First-principles data

We ran PBEsol, harmonic on tetragonal Zn$_{2}$CaSi$_{2}$ [I4/mmm] and found that its lowest optical phonon at Γ (negative if imaginary) by PBEsol is -36 cm⁻¹, its highest phonon at Γ without the LO shift by PBEsol is 462 cm⁻¹, its lowest phonon among the waves that double the cell (negative if imaginary) by PBEsol is 47 cm⁻¹, its most imaginary phonon (negative, or 0 if there is none) by PBEsol is -36 cm⁻¹ and its top of the phonon spectrum by PBEsol is 462 cm⁻¹.

We ran DFT-r2SCAN on Ba2BiTaO6 [R-3] and found that its formation energy is -2.77 eV per atom.

When Hg3Ge2O5 [C2] is calculated with DFT-r2SCAN, the magnetic moment is 0.00 μB per atom.

When orthorhombic PdPbO$_{2}$ [Imma] is calculated with DFT-HSE06, the calculated band gap is 0.91 eV.

We ran DFT-r2SCAN on rhombohedral V$_{2}$Tl$_{2}$Cs$_{2}$O$_{7}$ [R$\bar{3}$m] and found that its magnetic moment is 0.00 μB per atom.

When rhombohedral NbHf$_{2}$N$_{3}$ [R3m] is calculated with DFT-r2SCAN, the formation energy is -1.68 eV per atom.

We ran PBEsol, quasi-harmonic to first order on rhombohedral Y$_{2}$PaC$_{2}$H$_{3}$ [R$\bar{3}$m] and found that its mean linear thermal expansion at 300 K by PBEsol is 9.3 10⁻⁶/K, its mean linear thermal expansion from 300 to 1000 K by PBEsol is 11.6 10⁻⁶/K and its mean Grüneisen parameter at 300 K by PBEsol is 1.74.

We ran DFT-r2SCAN on hexagonal Cu$_{3}$RbTe$_{3}$ [P6$_{3}$/m] and found that its formation energy is -0.24 eV per atom.

When SiH2I2 [Fmm2] is calculated with r²SCAN+rVV10, the volume is 26.2 Å³ per atom.

We ran DFT-r2SCAN on trigonal Al$_{2}$YGe$_{2}$ [P$\bar{3}$m1] and found that its volume is 20.7 Å³ per atom. In experiments on it, the volume is 20.52 Å³/atom (diffraction).

We ran the Wannier-Mott model (on r²SCAN's masses and permittivity) on orthorhombic Mo$_{2}$WSe$_{4}$S$_{2}$ [Amm2] and found that its radius of the exciton by the Wannier-Mott model is 8.4 Å and its binding energy of the exciton by the Wannier-Mott model is 0.101 eV.

We ran DFT-HSE06 on orthorhombic In$_{4}$As$_{2}$Se$_{3}$ [Imm2] and found that its calculated band gap is 0.92 eV.

When RbAu [Fm-3m] is calculated with DFT-r2SCAN, the density is 5.57 g/cm³ and the cohesive energy is 2.33 eV/atom. Experiment gives RbAu (CsCl type, Pm-3m) a density of 6.78 g/cm³.

When Ti3InB [Pm-3m] is calculated with DFT-PBEsol, the magnetic moment is 0.00 μB per atom.

When cubic Al$_{4}$Rb$_{3}$SbBr$_{12}$ [I23] is calculated with r²SCAN+rVV10, the energy above competing phases is 25 meV/atom.

When cubic Co$_{2}$LiGe [Fm$\bar{3}$m] is calculated with DFT-r2SCAN, the formation energy is -0.07 eV per atom.

We ran DFT-r2SCAN on NaMgAs [P4/nmm] and found that its electronic permittivity by r2SCAN is 6.69.

When hexagonal Tl$_{3}$K [P6$_{3}$/mmc] is calculated with DFT-r2SCAN, the calculated band gap is 0.00 eV.

We ran DFT-PBEsol on hexagonal AlZn [P$\bar{6}$m2] and found that its density is 4.99 g/cm³ and its states at Fermi level is 0.36 per eV per atom.

When tetragonal Ag$_{2}$TcSc$_{2}$ [I4/mmm] is calculated with DFT-r2SCAN, the phonon-limited resistivity at 300 K is 23.3 μΩ cm.

We ran r²SCAN+rVV10 on Ra2PbBi2 [Immm] and found that its energy above competing phases is 2 meV/atom and its states at Fermi level is 0.41 per eV per atom.

We ran DFT-r2SCAN on BiFeS [P21/c] and found that its density is 8.15 g/cm³, its energy above competing phases is 235 meV/atom, its cohesive energy is 3.43 eV/atom and its states at Fermi level is 0.56 per eV per atom.

When delafossite GaCuO$_{2}$ [R$\bar{3}$m] is calculated with r²SCAN+rVV10 with independent particles and HSE06's gap, at 589 nm, the birefringence at 589 nm, if that lies below the direct gap is 0.284 and the refractive index at 589 nm, if that lies below the direct gap is 2.22.

We ran r²SCAN+rVV10 on orthorhombic InS [Pbca] and found that its change of the mean refractive index with pressure is 198.64 10⁻³ per GPa, its largest stress-optic coefficient is 131.08 per TPa, its largest acousto-optic figure of merit for longitudinal sound is 1006.44 10⁻¹⁵ s³/kg and its largest Brillouin figure n⁷p²/ρv is 6116 10⁻⁹ m² s/kg.

We ran DFT-PBEsol on tetragonal NiMgGe [P4/nmm] and found that its phonon-limited resistivity at 300 K along the best direction is 14.75 μΩ cm, its ratio of the highest to the lowest resistivity by direction is 1.16, its phonon-limited resistivity at 77 K by Ziman's formula is 2.71 μΩ cm, its rise of the phonon-limited resistivity with temperature at 300 K is 0.36 % per K, its Drude lifetime of the electrons at 300 K is 9.4 fs and its plasma energy in PBEsol is 5.81 eV.

We ran r²SCAN+rVV10 on CsNaO [P4/nmm] and found that its formation energy is -1.29 eV per atom.

We ran DFT-HSE06 on Sr2AlVO6 [Fm-3m] and found that its calculated band gap is 2.58 eV.

We ran DFT-r2SCAN on cubic Ag$_{3}$IrC$_{6}$N$_{6}$ [Im$\bar{3}$m] and found that its electronic permittivity is 2.05, its lowest optical vibration at Γ is 32 cm⁻¹ and its highest vibration at Γ, with the longitudinal shift is 2290 cm⁻¹.

When monoclinic TeO$_{2}$ [C2/c] is calculated with DFT-PBEsol, the formation energy is -1.06 eV per atom. In the lab, TeO2 (P41212) shows a formation enthalpy of -77.58 kcal/mol (291 K).

When Sr2ZnWO6 [I4/m] is calculated with DFT-r2SCAN, the formation energy is -2.71 eV per atom.

When orthorhombic LuTeCl [Pmmn] is calculated with vdW-DF3-opt2, the formation energy is -1.76 eV per atom.

We ran DFT-r2SCAN on half-Heusler BiPtSc and found that its volume is 22.8 Å³ per atom.